With SevenNet-0 (machine-learned potential), we obtain for Th3FePt2Pb3 (P-6) an atomic volume of 24.0 Å^3/atom.

Calculations on AgPAsI (Pmm2) with PBEsol yield an atomic volume of 23.0 Å^3/atom.

Calculations on HgCd4SSe4 (R3m, #160) with PET-OMat-S (machine-learned potential) yield an atomic volume of 29.3 Å^3/atom.

Calculations on Al5Ag2Ni (Pmm2, #25) with EAM (force field) (remark: doubtful: it relaxed to a cell whose proportions differ from the given one's by over 8%) yield an atomic volume of 16.1 Å^3/atom.

With PBE, we obtain for In2AlN3 (Cmc21, #36) an atomic volume of 13.9 Å^3/atom.

Calculations on PtGe2 (Pnnm, #58) with PET-OMAD-S (machine-learned potential) yield an atomic volume of 17.4 Å^3/atom. In the lab, it shows a volume of 17.39 Å³/atom (diffraction).

Calculations on Zn3CuNi2 (P4/mmm, #123) with MACE-MPA-0 (machine-learned potential) yield an atomic volume of 12.4 Å^3/atom.

With PBE, we obtain for Ta2NbMoCo12 (Imm2) an atomic volume of 11.8 Å^3/atom.